{"compound": "FeCoZnSi", "space_group": "F-43m", "system": "P = 6 GPa", "method": "DFT-PBE", "volume [Å³ per atom]": 11.6}
{"compound": "Cr4SeTe3", "space_group": "P4mm", "method": "PBE+D3(BJ)", "remark": "not the ground state", "volume [Å³ per atom]": 20.2}
{"compound": "GaBCO", "system": "ultrathin sheet", "method": "DFT-HSE06", "computed smallest direct gap [eV]": 2.759}
{"compound": "hexagonal boron nitride", "method": "DFT-PBE", "remark": "doubtful", "hole mass (harmonic mean over directions) [m_e]": 0.943}
{"compound": "L12 YAl3", "space_group": "Pm-3m", "method": "DFT-PBEsol", "lowest optical phonon at the zone centre (negative if imaginary) [cm⁻¹]": 182.3}
{"compound": "InSc3O6", "space_group": "Cm", "method": "DFT-PBE", "density [g/cm³]": 4.550, "mean distance to the nearest neighbour [Å]": 2.055, "lattice constant a [Å]": 12.00, "lattice constant b [Å]": 3.206, "lattice constant c [Å]": 6.843, "β of the conventional cell [°]": 106.6}
{"compound": "ZnCuRh4O8", "space_group": "F-43m", "system": "(111)-plane biaxial strain: -1.2%", "method": "DFT-PBE", "volume [Å³ per atom]": 11.3}
{"compound": "SrGaAl2Si", "space_group": "P-3m1", "system": "ε_[1-100] = -1%, uniaxial", "method": "DFT-r2SCAN", "density of states within about 0.2 eV of the Fermi level [states/eV per atom]": 0.282, "energy relative to the unstrained cell [meV/atom]": 0.351, "uniaxial stress, positive in tension [GPa]": -0.555}
{"compound": "Ta2NbMoC4", "space_group": "C2/m", "method": "MACE-MPA-0 (machine-learned potential)", "remark": "without LO-TO splitting", "highest zone-center phonon [cm⁻¹]": 650}
{"compound": "selenium", "space_group": "P3121", "method": "vdW-DF-cx", "shear modulus (Hill average) [GPa]": 20.48, "Young's modulus (Hill average) [GPa]": 50.50, "elastic constant C11 [GPa]": 41.56, "elastic constant C12 [GPa]": 11.44, "elastic constant C13 [GPa]": 30.92, "measured": "Se (amorphous): shear modulus 3.74 GPa (glass, listed for glass transition range), Young's modulus 10.21 GPa (derived from measured elastic constants)"}
{"compound": "Mo2S2SeTe", "space_group": "P3m1", "method": "DFT (LDA)", "volume [Å³ per atom]": 19.1}
{"compound": "rock salt cesium fluoride", "system": "P = 3 GPa", "method": "SevenNet-0 (machine-learned potential)", "volume [Å³ per atom]": 25.4, "measured": "CsF (Fm-3m) at ambient pressure: volume 27.11 Å³/atom (diffraction)"}
{"compound": "rock salt strontium telluride", "method": "DFT-PBEsol", "lattice constant a [Å]": 6.607, "density [g/cm³]": 4.957, "mean distance to the nearest neighbour [Å]": 3.303, "shortest distance from Te to its first shell of neighbours [Å]": 3.303, "longest distance from Te to its first shell of neighbours [Å]": 3.303, "measured": "a = 6.65 Å (rock salt), density 4.83 g/cm³ (rock-salt)"}
{"compound": "InGa2As2Sb", "space_group": "P3m1", "method": "DFT (LDA)", "lattice constant a [Å]": 4.178, "lattice constant c [Å]": 10.25, "density [g/cm³]": 5.636, "mean distance to the nearest neighbour [Å]": 2.509, "shortest distance from As to its first shell of neighbours [Å]": 2.421, "longest distance from As to its first shell of neighbours [Å]": 2.618}
{"compound": "In2AlAs3", "space_group": "P3m1", "method": "DFT-PBEsol", "elastic constant C33 [GPa]": 115.3, "elastic constant C44 [GPa]": 26.41, "Poisson's ratio (Hill average)": 0.287, "Vickers hardness (empirical estimate) [GPa]": 4.554, "longitudinal speed of sound in a polycrystal [km/s]": 4.470, "transverse speed of sound in a polycrystal [km/s]": 2.442}
{"compound": "CoCuAl2", "space_group": "R3m", "system": "(10-10)-plane biaxial strain: +1%", "method": "MACE-MPA-0 (machine-learned potential)", "volume [Å³ per atom]": 13.4}